First-principles data

We ran HSE06 hybrid DFT on Ba$_{4}$HgPb$_{2}$ in R-3m, No. 166 and found that its calculated minimum direct band gap is 0.734 eV. We ran HSE06 hybrid DFT on Ba3P2O8 in R-3m and found that its calculated minimum direct band gap is 7.069 eV. We ran SCAN on Sn2SeSO10 in C2, No. 5 and found that its calculated minimum direct band gap is 2.933 eV. We ran HSE06+D3(BJ) on Al$_{2}$GaPAs$_{2}$ in Imm2, No. 44 (shear strain of +2.25% between the [100] and [001] directions) and found that its calculated minimum direct band gap is 2.433 eV. We ran HSE06+D3(BJ) on XeF$_{3}$ in P2$_{1}$/c, No. 14 and found that its calculated minimum direct band gap is 4.767 eV. When In3Ga4AlP8 in Pm is calculated with B1WC, the calculated minimum direct band gap is 1.701 eV and the median of the optical transition energies is 5.168 eV. When Ti$_{2}$SnPtS$_{8}$ in P3m1, No. 156 ((0001) in-plane biaxial strain of -1.6%) is calculated with evGW0@r²SCAN, the calculated minimum direct band gap is 1.690 eV. We ran HSE06+D3(BJ) on C$_{13}$H$_{10}$N$_{4}$O$_{5}$ in C2, No. 5 (P = 1.5 GPa) and found that its calculated minimum direct band gap is 2.813 eV. When BiSb5Te9 in P3m1 is calculated with r²SCAN+D3(BJ), the calculated minimum direct band gap is 0.348 eV. We ran HSE06 hybrid DFT on ZnTiF$_{6}$ in Fm-3m, No. 225 (P = 4 GPa) and found that its calculated minimum direct band gap is 6.686 eV. We ran vdW-DF3-opt1 on Rb$_{2}$KAg$_{3}$Sb$_{2}$ in R-3m, No. 166 and found that its calculated minimum direct band gap is 1.370 eV. When In5As3S3 in Pmm2 (+1.2% biaxial strain in the (010) plane) is calculated with PBE0, the calculated minimum direct band gap is 1.625 eV. We ran GW (G0W0 from r²SCAN) on AlHfTaO$_{6}$ in P4$_{2}$nm, No. 102 and found that its calculated minimum direct band gap is 4.625 eV. When Cs$_{2}$SnCl$_{5}$Br in I4mm, No. 107 (in the Cs$_{2}$GeCl$_{5}$Br lattice) is calculated with DD-RSH-CAM, the calculated minimum direct band gap is 5.107 eV. We ran HSE06 hybrid DFT on MgZn$_{2}$O$_{3}$ in P3m1, No. 156 and found that its calculated minimum direct band gap is 2.965 eV. As measured, MgZn2O3 (alloy, P63mc) has a band gap of 3.99 eV (film, optical transmission). When Cs4MgCdGe2 in C2/m is calculated with PBEsol0, the calculated minimum direct band gap is 1.235 eV. When CuAgCdGeSe2Te2 in P1 (+2% uniaxial strain along [010]) is calculated with r²SCAN0, the calculated minimum direct band gap is 1.405 eV. When ordered HfTe$_{1.25}$S$_{0.75}$ in Cm, No. 8 is calculated with HISS+SOC (remark: doubtful: the gap is so narrow that the bands may be crossed or inverted), the calculated minimum direct band gap is 0.213 eV. When PNO$_{2}$F$_{6}$ in C2/m, No. 12 ((001) in-plane biaxial strain of -2%) is calculated with AK13, the calculated minimum direct band gap is 3.354 eV. When Sn$_{4}$Pb$_{2}$STe$_{5}$ in P3m1, No. 156 (uniaxially strained by -1.5% along [11-20]) is calculated with HSE06 hybrid DFT, the calculated minimum direct band gap is 0.584 eV. We ran r2SCAN meta-GGA on Ge2H2Cl4 in P21/c and found that its calculated minimum direct band gap is 4.573 eV. When Mg$_{2}$TaN$_{3}$ in Cmce, No. 64 is calculated with DFT (PBEsol), the calculated minimum direct band gap is 1.623 eV. When C$_{4}$H$_{3}$Cl$_{2}$NS in P2$_{1}$/c, No. 14 (P = 6 GPa) is calculated with HSE06+D3(BJ), the calculated minimum direct band gap is 3.669 eV and the harmonic mean of the directional hole effective masses is 1.593 m_e. When In4PAs2Sb in I-4 is calculated with HSE06 hybrid DFT, the calculated minimum direct band gap is 0.454 eV and the median of the optical transition energies is 3.785 eV. When La$_{2}$TaNbO$_{8}$ in P2, No. 3 (shear strain of +1.5% between the [100] and [010] directions) is calculated with GW (G0W0 from r²SCAN), the calculated minimum direct band gap is 5.636 eV. When CsAu in Pm-3m, No. 221 (P = 4 GPa) is calculated with DFT (PBEsol), the calculated minimum direct band gap is 0.727 eV. When Ba$_{3}$SrW$_{2}$O$_{6}$F$_{8}$ in P1, No. 1 is calculated with HSE06 hybrid DFT, the calculated minimum direct band gap is 5.292 eV. We ran HSE06 hybrid DFT on HfO2 in P42/nmc (+0.8% uniaxial strain along [110]) and found that its calculated minimum direct band gap is 6.401 eV, its total energy per atom referenced to zero strain is 0.966 meV/atom and its tension-positive uniaxial stress is 3.889 GPa. Experimentally, unstrained HfO2 (phase not stated) has a smallest direct gap of 5.9 eV. When NOBr in Pnma is calculated with GW (G0W0 from r²SCAN), the calculated minimum direct band gap is 2.448 eV. When SrMg$_{2}$Sb$_{2}$O$_{8}$ in R-3, No. 148 is calculated with B1WC, the calculated minimum direct band gap is 3.658 eV. When ordered Al$_{0.25}$In$_{0.75}$Br$_{3}$ in C2, No. 5 (+2.4% biaxial strain in (100), no Poisson relaxation) is calculated with GAM, the calculated minimum direct band gap is 2.641 eV. When MgZn$_{5}$S$_{3}$Te$_{3}$ in P3m1, No. 156 (uniaxially strained by +0.75% along [11-20]) is calculated with HSE06@PBE, the calculated minimum direct band gap is 1.278 eV.